r2SCAN gives copper disulfide (space group Pnnm) a length of lattice vector a of 4.708 Å, a b-axis lattice constant of 5.817 Å, a unit-cell parameter c of 3.585 Å, a ρ of 4.318 g/cc and a mean NN distance of 2.163 Å. When CuS2 (pyrite type, Pa-3) is measured, the density is 4.24 g/cm³. r2SCAN predicts that AuSn2Sb (space group C2/m) has a length of lattice vector a of 7.296 Å, a b-axis lattice constant of 4.193 Å, a unit-cell parameter c of 7.166 Å, a ρ of 8.952 g/cc, a mean NN distance of 2.908 Å and a mean interatomic distance between antimony and its 6 nearest neighbouring atoms of 3.054 Å. r2SCAN gives RuPt (space group I41/amd) a length of lattice vector a of 3.846 Å, a unit-cell parameter c of 7.755 Å, a ρ of 17.15 g/cc and a mean NN distance of 2.719 Å. PBEsol gives Pt5Ni (space group P4/mmm) a length of lattice vector a of 2.746 Å, a unit-cell parameter c of 11.36 Å, a ρ of 20.04 g/cc and a mean NN distance of 2.663 Å. r2SCAN gives InAl3As4 (space group P3m1) a length of lattice vector a of 4.077 Å, a unit-cell parameter c of 13.45 Å, a ρ of 4.250 g/cc and a mean NN distance of 2.480 Å. r2SCAN gives In4NP2As (space group R3m) (8 GPa) a length of lattice vector a of 3.920 Å, a unit-cell parameter c of 39.06 Å, a ρ of 5.849 g/cc, a mean NN distance of 2.361 Å, a minimum distance from In to its nearest neighbors of 2.136 Å and a maximum first-shell In–neighbour separation r_max of 2.555 Å. r2SCAN predicts that SnSi7 (space group P-4m2) (-0.5% equibiaxial strain in (001)) has a length of lattice vector a of 3.920 Å, a unit-cell parameter c of 11.23 Å, a ρ of 3.034 g/cc, a mean NN distance of 2.389 Å, a minimum distance from Sn to its nearest neighbors of 2.539 Å and a maximum first-shell Sn–neighbour separation r_max of 2.539 Å. HSE06 predicts that AgZn2GaSe4 (space group I-42m) has a length of lattice vector a of 5.852 Å, a unit-cell parameter c of 11.26 Å, a ρ of 5.375 g/cc, a mean NN distance of 2.462 Å, a minimum distance from Zn to its nearest neighbors of 2.483 Å and a maximum first-shell Zn–neighbour separation r_max of 2.483 Å. In experiments on AgZn2GaSe4 (I-42m), a = 5.724, c = 11.337 Å (polycrystal, powder X-ray diffraction). PBEsol predicts that Co2HfSi2 (space group I4/mmm) (at 2 GPa) has a length of lattice vector a of 3.677 Å, a unit-cell parameter c of 9.494 Å, a ρ of 9.121 g/cc, a mean NN distance of 2.335 Å, a minimum distance from Co to its nearest neighbors of 2.208 Å and a maximum first-shell Co–neighbour separation r_max of 2.208 Å. r2SCAN gives VCoGe (space group P63/mmc) (-1.6% equibiaxial strain in (0001)) a length of lattice vector a of 4.020 Å, a unit-cell parameter c of 5.156 Å, a ρ of 8.398 g/cc, a mean NN distance of 2.407 Å, a minimum distance from Ge to its nearest neighbors of 2.321 Å and a maximum first-shell Ge–neighbour separation r_max of 2.655 Å. r2SCAN predicts that B2 PdCu has a length of lattice vector a of 2.980 Å, a ρ of 10.67 g/cc and a mean NN distance of 2.581 Å. Experiment gives it a = 2.978 Å (polycrystal, X-ray diffraction). r2SCAN predicts that NbIr (space group P4/mmm) has a length of lattice vector a of 2.861 Å, a unit-cell parameter c of 3.871 Å, a ρ of 14.94 g/cc, a mean NN distance of 2.800 Å, a minimum distance from Ir to its nearest neighbors of 2.800 Å and a maximum first-shell Ir–neighbour separation r_max of 2.861 Å. Experiment gives it a = 2.85, c = 3.861 Å (diffraction) and a density of 15.2 g/cm³ (L1_0). r2SCAN predicts that CaGa3Al (space group I4mm) (at 2 GPa) has a length of lattice vector a of 4.295 Å, a unit-cell parameter c of 10.62 Å, a ρ of 4.683 g/cc, a mean NN distance of 2.659 Å, a minimum distance from Ga to its nearest neighbors of 2.454 Å and a maximum first-shell Ga–neighbour separation r_max of 2.585 Å. r2SCAN predicts that PtAu5 (space group C2/m) (at 8 GPa) has a length of lattice vector a of 9.450 Å, a b-axis lattice constant of 2.881 Å, a unit-cell parameter c of 7.978 Å, a ρ of 19.91 g/cc, a mean NN distance of 2.823 Å and a minimum distance from Pt to its nearest neighbors of 2.813 Å. r2SCAN predicts that KGeO6I (space group P312) (uniaxial [1-100] strain of -1.2%) has a length of lattice vector a of 4.989 Å, a unit-cell parameter c of 6.063 Å, a ρ of 4.215 g/cc, a mean NN distance of 1.984 Å, a minimum distance from Ge to its nearest neighbors of 1.897 Å and a maximum first-shell Ge–neighbour separation r_max of 1.910 Å. r2SCAN predicts that Ca2FeCo3Si2P2 (space group C2) (-1.2% biaxial strain in the (001) plane) has a length of lattice vector a of 5.330 Å, a b-axis lattice constant of 9.680 Å, a unit-cell parameter c of 5.424 Å, a ρ of 5.114 g/cc, a mean NN distance of 2.349 Å and a minimum distance from Fe to its nearest neighbors of 2.181 Å. r2SCAN predicts that VBiO5 (space group C2/c) (-0.75% equibiaxial strain in (001)) has a length of lattice vector a of 7.194 Å, a b-axis lattice constant of 8.850 Å, a unit-cell parameter c of 7.467 Å, a ρ of 5.195 g/cc, a mean NN distance of 1.803 Å and a minimum distance from Bi to its nearest neighbors of 2.045 Å. r2SCAN gives V2SiMoC4 (space group P3m1) (-1% biaxial strain in the (0001) plane) a length of lattice vector a of 3.114 Å, a unit-cell parameter c of 10.81 Å, a ρ of 5.013 g/cc, a mean NN distance of 1.911 Å, a minimum distance from V to its nearest neighbors of 1.887 Å and a maximum first-shell V–neighbour separation r_max of 2.030 Å. r2SCAN gives Cr2Mn3Al (space group P4/mmm) a length of lattice vector a of 2.809 Å, a unit-cell parameter c of 8.530 Å, a ρ of 7.297 g/cc, a mean NN distance of 2.397 Å, a minimum distance from Al to its nearest neighbors of 2.533 Å and a maximum first-shell Al–neighbour separation r_max of 2.825 Å. r2SCAN predicts that Sr2Mn2OSe2F2 (space group I4/mmm) (12 GPa) has a length of lattice vector a of 4.096 Å, a ρ of 5.816 g/cc, a mean NN distance of 2.358 Å and an average nearest-neighbor distance at the 2-coordinate Mn site of 2.048 Å. r2SCAN predicts that Li6S2Se (space group I4/mmm) (-1.5% equibiaxial strain in (001)) has a length of lattice vector a of 4.030 Å, a unit-cell parameter c of 17.51 Å, a ρ of 2.157 g/cc, a mean NN distance of 2.474 Å, a minimum distance from S to its nearest neighbors of 2.466 Å and a maximum first-shell S–neighbour separation r_max of 2.469 Å. r2SCAN gives Cs2NaLiSe2 (space group P-4m2) a length of lattice vector a of 4.868 Å, a unit-cell parameter c of 8.019 Å, a ρ of 3.965 g/cc, a mean NN distance of 3.120 Å and a mean interatomic distance between selenium and its 4 nearest neighbouring atoms of 2.840 Å. r2SCAN gives Y2Zn6In (space group P-3m1) a length of lattice vector a of 5.759 Å, a unit-cell parameter c of 5.837 Å, a ρ of 6.784 g/cc and a mean NN distance of 2.690 Å. HSE06+D3 predicts that hafnium trisulfide (space group P21/m) (uniaxial [100] strain of +1%) has a length of lattice vector a of 5.130 Å, a b-axis lattice constant of 3.573 Å, a unit-cell parameter c of 9.111 Å, a ρ of 5.501 g/cc, a mean NN distance of 2.311 Å and a minimum distance from S to its nearest neighbors of 2.056 Å. As measured, HfS3 (monoclinic ZrSe3-type, P21/m) has a = 5.114, b = 3.608, c = 8.974 Å (powder XRD, on the paper's own axes). As measured, unstrained HfS3 (P21/m) has a density of 5.7 g/cm³.